Computed values

We ran vdW-DF-cx, Reuss's bound, as under hydrostatic pressure on K2Ca(CO3)2 (R-3m) and found that its bulk modulus K is 43 GPa. Experimentally, it has a bulk modulus of 48.8 GPa (single crystal, 298 K, single-crystal synchrotron XRD in helium to 6 GPa).

When LHO pyrochlore is calculated with r²SCAN+D4, the frequency of the highest optical mode at Γ with LO–TO splitting is 761 cm^-1.